First-principles data

Ni4ZnO5 [Immm]; vdW-DF (remark: not the ground state); DOS within ~0.2 eV of EF 0.357 states/eV per atom; near-EF spin polarization 9.10 %; highest spin moment of any atom 1.528 μ_B
LaNiRhSn2 [P4/nmm], (100) surface, 4.4 Å film; r²SCAN+rVV10; specific surface energy 1.28 J m⁻²
Zr2PdAu [P4/mmm, No. 123], point defect Cd_{Au}, 1 of 8 replaced; r²SCAN; a-axis lattice constant 4.344 Å; unit-cell parameter c 4.016 Å; ⟨d⟩ from the doped site to its 12 NNs 3.016 Å; change in average atomic volume 0.465 %
Pd3Ag2Sn [P2/m, No. 10], point defect Pt_{Pd} (next to 6 Ag, 4 Pd and 2 Sn), 1 of 12 replaced; r²SCAN+SOC; DOS within ~0.4 eV of EF 0.316 states/eV per atom
In5Al2NP6 [Cm, No. 8]; WC (remark: doubtful: it includes the strain energy of another functional's geometry); ΔHf -0.25 eV atom⁻¹
CaIr2Sn2 [Cmme], Zr substituting for Ca, 1 in 6; vdW-DF3-opt2; DOS within ~0.4 eV of EF 0.444 states/eV per atom
(100)-oriented ordered In0.5Ga0.25Al0.25Te surface [C2, No. 5], d_slab = 17.6 Å; GGA-PBEsol; CBM depth below vacuum 4.49 eV
Sn4PtS9Se [Cm], sheet, 2 layers; MACE-MPA-0+D3(BJ) (machine-learned potential); cleaving energy 0.41 J m⁻²
Cs2PtCl2Br2 [Pmm2, No. 25]; GGA-PBEsol (remark: doubtful); hole effective mass (harmonic mean over directions) 4.089 m_e
BaBePH [P3m1], (11-20) surface, 9.9 Å film; GGA-PBEsol; CBM depth below vacuum 2.47 eV
Cd4ZnS3Se2 [Cm]; Stillinger-Weber (force field); isotropic shear modulus μ (Hill approximation) 36.11 GPa; Young's modulus (Voigt–Reuss–Hill average) 90.72 GPa; Poisson's ratio (Voigt–Reuss–Hill average) 0.256; polycrystalline longitudinal elastic wave velocity vl 4.631 km s⁻¹; polycrystalline shear wave velocity 2.652 km s⁻¹; Debye temperature (elastic) 300.5 K
Ga4N3As [Pm], neutral N vacancy (site 3 of 3), 32-atom cell, from the pure elements; PET-OMAD-S (machine-learned potential); E_f 1.68 eV
K2HN3C3O3 [Cmcm]; HSE; calculated largest energy gap near the Fermi level 5.980 eV; calculated HOMO-LUMO energy gap ΔEHL 5.980 eV; vs expt.: optical gap 4.94 eV (UV absorption cut-off edge)
Ta10Nb3 [P-1]; HSE (remark: doubtful: it includes the strain energy of another functional's geometry); ΔHf -0.01 eV atom⁻¹
Ca3La5Se8 [R-3m, No. 166], neutral point defect V_{Se} (next to 3 Ca and 3 La), periodic cell with 32 atoms; OFR2; DOS within ~0.4 eV of EF 0.523 states/eV per atom
Ba2Pd3AgSb4 [P-4m2, No. 115], neutral point defect H_{i}, periodic cell with 30 atoms; GGA-PBEsol; DOS within ~0.4 eV of EF 0.401 states/eV per atom